Simulation summary

At the SevenNet-0 (machine-learned potential) level, ordered Sc₀.₄In₀.₂Al₀.₄N (Imm2) shows a volume of 10.7 Å³ per atom. According to SevenNet-l3i5+D3(BJ) (machine-learned potential), the potassium bismuth sulfide(11-20) surface (R-3m) (d_slab = 12.3 Å) has a surface energy of 0.50 J/m². According to PET-OMat-S (machine-learned potential), a neutral H interstitial in α-SnO (P4/nmm) (32-atom cell, Sn-rich) (remark: doubtful: it includes the strain energy of another functional's geometry) has a formation energy of 1.18 eV. According to PBEsol+D3(BJ), the CuPt-ordered GaP₀.₅As₀.₅(11-20) surface (d_slab = 7.8 Å) has a calculated band gap of 1.07 eV. When bulk GaP0.5As0.5 (alloy, F-43m) is measured, the band gap is 2.05 eV. At the GGA-PBE level, a slab model of the (11-20) surface of antimony (film thickness ~9 Å) shows a lattice constant a of 4.589 Å, a lattice constant b of 7.581 Å, a mean distance to the nearest neighbour of 2.899 Å and a height between the outermost atoms of 6.349 Å. According to PBE+D2, lithium iodide (P6₃mc) has a calculated smallest direct gap of 4.365 eV. When LiI (P63mc) is measured, the optical gap is 6.12 eV (film, exciton spectrum). According to GGA-PBE, the B2 cobalt aluminide(110) surface (Pm-3m) (d_slab = 18.1 Å) has a mean distance to the nearest neighbour of 2.445 Å, a distance between the film's outermost nuclei of 16.36 Å and a shortest distance between two atoms of 2.394 Å. According to GGA-PBEsol, MgZnO2 (P3m1) has a volume of 11.8 Å³ per atom. At the MACE-MPA-0 (machine-learned potential) level, the CuScP₂(100) surface (P4/nmm) (d_slab = 7.2 Å) shows a surface energy of 1.20 J/m². At the revPBE level, platinum(IV) sulfide (Pnnm) shows a density of states within about 0.2 eV of the Fermi level of 0.478 states/eV per atom. At the GGA-PBE level, a neutral F vacancy in scheelite-type ZnCaF₄ (supercell size: 24 atoms) shows a largest shift of a host atom of 0.304 Å. According to r²SCAN, the α-lithium aluminum oxide(11-20) surface (d_slab = 8.5 Å) has an ionization potential of 6.16 eV. According to HSE, the ordered Ga₀.₈Al₀.₂P₀.₂As₀.₈(100) surface (I-4m2) (d_slab = 4.0 Å) has an ionization potential of 5.78 eV. According to GGA-PBEsol, a neutral P vacancy (site 1 of 3) in ordered In₀.₆Al₀.₄P (Imm2) (supercell size: 30 atoms) has a mean outward shift of the defect site's first shell of neighbours of -0.221 Å and a largest shift of a host atom of 0.495 Å. At the GGA-PBEsol level, ordered Si₀.₅Sn₀.₅ (Ama2) shows a lattice constant a of 4.216 Å, a lattice constant b of 11.99 Å, a lattice constant c of 8.508 Å, a density of 4.533 g/cm³, a mean distance to the nearest neighbour of 2.488 Å and a shortest distance between two atoms other than H of 2.408 Å. According to GGA-PBEsol, a neutral Hf vacancy in rutile hafnia (supercell size: 24 atoms) has a calculated widest gap near the Fermi level of 3.736 eV and a calculated gap between filled and empty levels of 0.000 eV. When HfO2 (phase not stated) is measured, the band gap is 6.0 eV (gate oxide).